DFT results

1. Zr$_{3}$N$_{2}$ (space group R-3m), at 4.5 GPa: PBEsol (remark: doubtful: the average over energy may be far from the value at the Fermi level itself, and can even change the other way) density of states within about 0.2 eV of the Fermi energy 0.538 states/eV per atom
2. BaNiGa (space group P-6m2): LDA density of states within about 0.2 eV of the Fermi energy 0.930 states/eV per atom, ⟨v$_{F}$⟩ 3.623 10⁵ m/s
3. Au$_{3}$AsTe$_{4}$ (space group I-42m): v2-sregTM density of states within about 0.2 eV of the Fermi energy 0.434 states/eV per atom
4. Ag$_{3}$Au$_{2}$Zn (space group P4/mmm): r²SCAN density of states within about 0.2 eV of the Fermi energy 0.269 states/eV per atom, Drude ħω_p (rms average over x, y and z) 8.169 eV, in-plane Drude plasma frequency 8.225 eV, ħω_p,c 8.056 eV, direction-averaged resistivity scaling figure of merit (ρ$_{0λ}$) 9.440 10⁻¹⁶ Ω m², basal-plane resistivity scaling figure of merit (ρ$_{0λ}$) 9.331 10⁻¹⁶ Ω m²
5. V2TaSn (space group Cmcm), -2.25% biaxial strain in the (001) plane: r²SCAN density of states within about 0.2 eV of the Fermi energy 0.818 states/eV per atom, energy relative to the unstrained structure 16.72 meV per atom, half-trace of the in-plane stress tensor (compression negative) -7.409 GPa
6. Ag3BiSe4 (space group C2/m): LDA density of states within about 0.2 eV of the Fermi energy 0.409 states/eV per atom
7. D019 Fe$_{3}$Ga (space group P6$_{3}$/mmc), -1.6% biaxial strain in the (10-10) plane: PBEsol density of states within about 0.2 eV of the Fermi energy 0.784 states/eV per atom, degree of spin polarisation around E$_{F}$ 21.29 %, highest spin magnetic moment among all atomic sites 2.107 Bohr magnetons, energy relative to the unstrained structure 5.324 meV per atom, half-trace of the in-plane stress tensor (compression negative) -4.915 GPa [experiment: unstrained Fe3Ga (Fm-3m): ordered moment = 2.5 μB (for Fe)]
8. B2 CoGa (space group Pm-3m): N12-SX density of states within about 0.2 eV of the Fermi energy 0.256 states/eV per atom, ⟨v$_{F}$⟩ 5.519 10⁵ m/s
9. GeB (space group Iba2), on the lattice of GeC: r²SCAN density of states within about 0.2 eV of the Fermi energy 0.280 states/eV per atom
10. InGa$_{2}$Si (space group Pmmm): LDA (remark: doubtful: the k-mesh, or the interpolation on it, may be too coarse) density of states within about 0.2 eV of the Fermi energy 0.441 states/eV per atom, ⟨v$_{F}$⟩ 9.227 10⁵ m/s
11. HfFeIrTl (space group F-43m): revTPSS density of states within about 0.2 eV of the Fermi energy 0.316 states/eV per atom, ⟨v$_{F}$⟩ 2.305 10⁵ m/s
12. RuAl$_{3}$ (space group Pmmn): rSCAN density of states within about 0.2 eV of the Fermi energy 0.585 states/eV per atom
13. Ta$_{2}$CuAs$_{4}$ (space group P-4m2): PBEsol density of states within about 0.2 eV of the Fermi energy 0.396 states/eV per atom, isotropic shear modulus μ (Hill approximation) 38.78 GPa, Hill Young's modulus E$_{H}$ 106.0 GPa, elastic stiffness constant C$_{11}$ 184.5 GPa, elastic stiffness constant C$_{12}$ 136.6 GPa, elastic stiffness constant C$_{13}$ 101.8 GPa
14. Hf$_{4}$CF$_{3}$ (space group Pm-3m): MS0 density of states within about 0.2 eV of the Fermi energy 0.523 states/eV per atom
15. ZrPt$_{2}$Cu (space group I4/mmm), on the lattice of TiPt2Cu: LDA (VWN) density of states within about 0.2 eV of the Fermi energy 0.348 states/eV per atom, ⟨v$_{F}$⟩ 5.955 10⁵ m/s
16. Nb$_{5}$Mo$_{3}$ (space group P4/mmm), at 6 GPa: mBEEF density of states within about 0.2 eV of the Fermi energy 0.671 states/eV per atom
17. HfScCu (space group P4/nmm), on the lattice of HfTiCu: HSE06 density of states within about 0.2 eV of the Fermi energy 0.447 states/eV per atom, degree of spin polarisation around E$_{F}$ 4.54 %, highest spin magnetic moment among all atomic sites 0.414 Bohr magnetons
18. Ti$_{3}$VCN$_{3}$ (space group R3m): HSEsol density of states within about 0.2 eV of the Fermi energy 0.297 states/eV per atom
19. AgCu (space group P6$_{3}$/mmc), on the lattice of SnCu: r²SCAN density of states within about 0.2 eV of the Fermi energy 0.285 states/eV per atom, ⟨v$_{F}$⟩ 8.660 10⁵ m/s
20. Mn3Pb (space group P63/mmc): HSE12s density of states within about 0.2 eV of the Fermi energy 0.438 states/eV per atom, degree of spin polarisation around E$_{F}$ -24.98 %, highest spin magnetic moment among all atomic sites 4.679 Bohr magnetons
21. Co$_{3}$PtGeSi$_{3}$ (space group R3), on the lattice of Co3NiGeSi3: r²SCAN density of states within about 0.2 eV of the Fermi energy 0.408 states/eV per atom
22. ScGa$_{3}$Se$_{2}$Te$_{4}$ (space group R3m), on the lattice of ScSb3Se2Te4: rVV10 density of states within about 0.2 eV of the Fermi energy 0.522 states/eV per atom
23. SrMgCuGa (space group R3m): rVV10 density of states within about 0.2 eV of the Fermi energy 0.667 states/eV per atom
24. NiCu$_{3}$ (space group Pmmm): LDA density of states within about 0.2 eV of the Fermi energy 0.530 states/eV per atom, ⟨v$_{F}$⟩ 4.624 10⁵ m/s
25. NbAg$_{4}$ (space group I4/m): optB86b-vdW density of states within about 0.2 eV of the Fermi energy 1.011 states/eV per atom
26. MoN (space group P6$_{3}$/mmc), +0.75% uniaxial strain along [0001]: LDA density of states within about 0.2 eV of the Fermi energy 0.377 states/eV per atom, energy relative to the unstrained structure 1.206 meV per atom, longitudinal stress in uniaxial tension (+) or compression (−) 5.576 GPa
27. RbLiCdF6 (space group P312): LDA+U (remark: doubtful: a missing or small moment may come from starting with too little spin, or none) density of states within about 0.2 eV of the Fermi energy 1.052 states/eV per atom
28. NbCo$_{2}$ (space group Immm): r2SCAN+SOC density of states within about 0.2 eV of the Fermi energy 1.028 states/eV per atom, highest spin magnetic moment among all atomic sites 1.385 Bohr magnetons, highest atom-resolved orbital moment m$_{L}$ in absolute value 0.073 Bohr magnetons
29. Ca$_{2}$AuAg (space group P4/mmm): OFR2 density of states within about 0.2 eV of the Fermi energy 0.697 states/eV per atom, ⟨v$_{F}$⟩ 6.186 10⁵ m/s
30. Y$_{2}$AgAuTe (space group P-6m2), at 6 GPa: PBEsol density of states within about 0.2 eV of the Fermi energy 1.002 states/eV per atom
31. Cu$_{5}$Ge (space group Cmmm), on the lattice of Cu5Si: LDA density of states within about 0.2 eV of the Fermi energy 0.298 states/eV per atom
32. beta-MoB, +1.2% biaxial strain in the (100) plane: PBEsol density of states within about 0.2 eV of the Fermi energy 0.454 states/eV per atom, ⟨v$_{F}$⟩ 5.876 10⁵ m/s, energy relative to the unstrained structure 5.634 meV per atom, half-trace of the in-plane stress tensor (compression negative) 7.230 GPa